Formula; Space group; System; measured; Functional; Result
Ti4Ru2NiAl9; P4mm; -; -; HISS; V/N 14.6 Å³ per atom
δ-AuSn; P63/mmc; +1% biaxial strain in the (0001) plane; unstrained AuSn (P63/mmc): volume = 22.35 Å³/atom (diffraction); CHGNet 0.3.0 (machine-learned potential); V/N 24.1 Å³ per atom
CsRbIn2Br4; C2; C2 order with 67% unlike pairs; -; r²SCAN; ΔH_f -1.46 eV/atom
CaSnO3; P4/mbm; on the lattice of CaZrO3; unstrained CaSnO3 (Pnma): band gap = 4.4 eV (powder, diffuse reflectance); N12-SX; computed electronic band gap 3.49 eV